Simulation summary

At the r²SCAN level, cubic WO3 shows a lattice parameter a of 3.808 Å, a volumetric mass density of 6.973 g/cc, a mean nearest-neighbour distance of 1.904 Å and an average nearest-neighbor distance around O (CN = 2) of 1.904 Å. When it is measured, a = 3.772 Å (powder). When WO3 (P21/c) is measured, the density is 7.27 g/cm³. At the PBE level, La substituting for Ca in C15 CaAl2 in Fd-3m (25% La) shows a lattice parameter a of 8.048 Å, an average bond length at the dopant site (16 nearest neighbors) of 3.376 Å and a per-atom volume change ΔV/V0 of 1.366 %. At the r²SCAN+D3(BJ) level, MoSnS4 in P-6m2 shows a lattice parameter a of 3.375 Å and a unit-cell parameter c of 12.19 Å. At the r²SCAN level, a Sb atom occupying a Pb lattice site in ordered PbHf0.5Ti0.5O3 in I4mm (1 of 8 replaced) shows a lattice parameter a of 5.713 Å, a unit-cell parameter c of 8.246 Å, an average bond length at the dopant site (8 nearest neighbors) of 2.601 Å and a per-atom volume change ΔV/V0 of 0.577 %. At the PBE+D3(BJ) level, SnTiSe4 in P-3m1 (at a (0001) biaxial strain of +1%) shows a lattice parameter a of 3.717 Å and a unit-cell parameter c of 11.76 Å. According to r²SCAN, ordered Si0.25Ge0.75 in Cmcm has a lattice parameter a of 7.930 Å, a cell parameter along the b axis of 11.21 Å, a unit-cell parameter c of 3.966 Å, a volumetric mass density of 4.634 g/cc, a mean nearest-neighbour distance of 2.402 Å and an average nearest-neighbor distance around Si (CN = 4) of 2.404 Å. At the PBE level, a Cd atom occupying a Ga lattice site in GaInO3 in R-3 (1 of 8 replaced) shows a lattice parameter a of 5.355 Å, a unit-cell parameter c of 14.36 Å, an average bond length at the dopant site (6 nearest neighbors) of 2.252 Å and a per-atom volume change ΔV/V0 of 2.221 %. At the PBE level, andalusite (Al2SiO5) shows a lattice parameter a of 7.877 Å, a cell parameter along the b axis of 7.980 Å and a unit-cell parameter c of 5.613 Å. As measured, it has a = 7.799, b = 7.905, c = 5.559 Å (295 K, diffraction, on the paper's own axes).